Computed values

1. Ti2Co3NiAl10 (Amm2, no. 38), +1.6% strain along [010], no Poisson relaxation: HSE06 theoretical band gap 0.00 eV
2. Ru4Ni (Immm, no. 71): MS-B86bl theoretical band gap 0.00 eV
3. AgSbSe (Pnma, no. 62), +1.6% strain along [001], no Poisson relaxation: HSE06 theoretical band gap 0.67 eV
4. Ru3Co2 (I4/mmm, no. 139), uniaxial strain ε = -1.2% along [001]: PBEsol theoretical band gap 0.00 eV
5. SiGe4C3 (I-42m, no. 121), +3% (100) biaxial strain: PBEsol theoretical band gap 0.18 eV
6. CeIr3 (R-3m, no. 166), uniaxial strain ε = +1.6% along [11-20]: BEEF-vdW theoretical band gap 0.00 eV [lab value: unstrained CeIr3 (R-3m): band gap 0 eV (a metal, no gap)]
7. ZnS (P3m1), +2% biaxial strain in the (10-10) plane: GW (G0W0 from r2SCAN) theoretical band gap 3.36 eV [lab value: unstrained ZnS (phase not stated): band gap 3.54 eV (298 K)]
8. HCdOF (Pmn21, no. 31): GW (G0W0 from r2SCAN) theoretical band gap 4.32 eV
9. In3Ga4AlAs8 (Pm, no. 6), +1% (010) biaxial strain: CAM-B3LYP theoretical band gap 2.84 eV
10. Hg4P6N12S (I-43m, no. 217): PBEsol theoretical band gap 2.06 eV
11. Sc2In2BN5 (R3m, no. 160): GW (G0W0 from r2SCAN) theoretical band gap 1.74 eV
12. Ga6PAs5 (C2, no. 5), uniaxial strain ε = +3% along [100]: HSE06 theoretical band gap 1.27 eV